Computed values

Formula  Symmetry  System  Method  Remark  Result  measured
B2 PdIn  -  vanadium at the indium position, on 1 of 16 sublattice sites  HSE  doubtful: the run may have ended in a false, metastable or unconverged electronic or spin state  substitution energy 0.61 eV  -
Al3 In2 N8 Sc3  P3m1  neutral indium vacancy (site 2 of 2), 48-atom supercell, referenced to the pure elements  r2SCAN+rVV10  -  formation energy E_f 6.46 eV  -
S1 Se1 Sn1  Pc  -  B3PW91  -  theoretical bandgap energy 2.66 eV  S1 Se1 Sn1 (alloy, P-3m1): band gap 1.59 eV (nanostructure, diffuse reflectance)
C1 N1 Nb2 Zr2  P4mm  -  r²SCAN  -  a-axis lattice constant 3.151 Å; cell length c 9.159 Å  -
In2 P2 Ra1  P6₃/mmc  -  r²SCAN  -  a-axis lattice constant 4.225 Å; cell length c 18.80 Å  -
In4AlP4Sb  Imm2  -  PET-OMat-S (machine-learned potential)  -  Debye temperature (elastic) 272.6 K  -
ikunolite (Bi₄S₃)  -  phosphorus at the sulfur position (6-fold site), on 1 of 12 sublattice sites  r²SCAN  doubtful: it includes the strain energy of another functional's geometry  substitution energy 0.98 eV  -
C1 Nb1 V1  P3m1  neutral antisite niobium on the vanadium sublattice (site 2 of 3), supercell of 36 atoms  r2SCAN+SOC  -  average DOS within approximately ±0.4 eV of the Fermi level 0.514 states/eV per atom  -
alpha-copper(II) orthovanadate  P1̄  boron at the copper position (5-fold site), on 1 of 6 sublattice sites  r²SCAN  -  theoretical largest gap near EF 0.491 eV; theoretical gap between the highest occupied and lowest unoccupied levels 0.021 eV  undoped Cu3V2O8 (P-1): band gap 2.18 eV (powder, diffuse reflectance)
Ge1 Ti2  P4/nmm  manganese at the titanium position (5-fold site), on 1 of 16 sublattice sites  HSE  doubtful: the cells may be in different spin or electronic states, so their differences needn't come from the stated change  substitution energy 0.17 eV  -
As2 P1 Se6 Sn6  C2/m  -  rev-vdW-DF2  -  calculated density 6.016 g/cm3; mean distance to the closest neighbouring atom 2.766 Å; a-axis lattice constant 6.859 Å; cell parameter along the b axis 11.88 Å; cell length c 9.542 Å; angle β between the conventional lattice vectors a and c 103.9 °  -
V5FeC2  Pmn21  -  PBEsol+DMFT  -  theoretical bandgap energy 0.00 eV  -